Calculated properties

1. m-Ni4B3: vdW-DF-C09 volume 8.4 Å³ per atom [observed: volume 8.52 Å³/atom (diffraction)]
2. ordered Ge0.75Si0.25 (P3m1, trigonal), ε_biax = +2.4% in the (0001) plane, all other strains zero: Tersoff (force field) energy relative to the unstrained cell 15.57 meV/atom, mean in-plane stress, positive in tension 4.474 GPa
3. Ba2SrHf3O9 (P4/mmm, tetragonal): PBE volume 14.7 Å³ per atom
4. AlIn5As6 (Cm), +2% uniaxial strain along [010]: SCAN calculated band gap 0.22 eV
5. ordered AgCl0.5I0.5 (R-3m, rhombohedral): HSE06@PBE calculated smallest direct gap 1.594 eV
6. InGa2AlO6 (Cm): LDA mean electron mass 0.25 electron masses
7. Hf2CoRu3Si4 (C222): PET-OMat-S (machine-learned potential) bulk modulus 192 GPa
8. silver diphosphide (AgP2) (P2_1/c, monoclinic), -1% equibiaxial strain in (001): PBEsol volume 18.1 Å³ per atom [observed: unstrained AgP2 (P21/c): volume 18.76 Å³/atom (diffraction)]
9. TaSiC2 (P3m1), P3m1 order with 25% unlike pairs: PBE volume 12.4 Å³ per atom
10. ordered Sn0.5Ge0.5Se0.5Te0.5, 2D sheet: r2SCAN (remark: doubtful) electron affinity 3.42 eV
11. Cu15Al4 (P4/mmm, tetragonal): LDA density of states within about 0.4 eV of the Fermi level 0.294 states/eV per atom
12. Pb2NbTiO6 (P4/mmm, tetragonal), +3.6% equibiaxial strain in (110): MS2 volume 13.3 Å³ per atom
13. W3NbGeSi7 (I4mm): PBE volume 14.2 Å³ per atom
14. Ru2PtPd2Ni3 (Pmm2, orthorhombic): PBEsol density 12.74 g/cm³, mean distance to the nearest neighbour 2.584 Å, lattice constant a 3.648 Å, lattice constant b 3.761 Å, lattice constant c 7.468 Å, mean distance from the Ru site to its 12 nearest neighbours 2.627 Å
15. δ′-Ti2N (I41/amd), -0.75% biaxial strain in the (001) plane: AM05 calculated band gap 0.00 eV
16. ZrVO4 (Pmc2_1, orthorhombic), spin polarization neglected: r2SCAN density of states within about 0.4 eV of the Fermi level 0.401 states/eV per atom, energy relative to the ferromagnetic start 350.6 meV per V atom
17. Sn2SSe (Amm2): PBE0@PBE calculated smallest direct gap 1.545 eV
18. PbSi5C5Sn (P3m1), at 2 GPa: rev-vdW-DF2 volume 13.3 Å³ per atom
19. WHfS4 (P-3m1), on the lattice of WMoS4: PBE+D3(BJ) density of states within about 0.4 eV of the Fermi level 0.196 states/eV per atom
20. GaB3P4 (P-43m, cubic): rSCAN hole mass (harmonic mean over directions) 0.241 m_e
21. TaW3S4Se4 (P3m1, trigonal), -1% [1-100] uniaxial strain: GFN1-xTB (tight binding) density of states within about 0.4 eV of the Fermi level 0.262 states/eV per atom, energy relative to the unstrained cell 0.965 meV/atom, uniaxial stress, positive in tension -1.755 GPa
22. ordered W0.5Mo0.5SeTe (P-6m2, hexagonal), -0.75% equibiaxial strain in (0001): r2SCAN+D3(BJ) calculated smallest direct gap 0.481 eV
23. ZrTi2N3 (Immm): SevenNet-l3i5 (machine-learned potential) energy of formation -1.70 eV per atom
24. ordered CdS0.6Se0.4 (R3m, rhombohedral), +1% equibiaxial strain in (0001): r2SCAN (remark: without LO-TO splitting) top optical phonon 287 cm⁻¹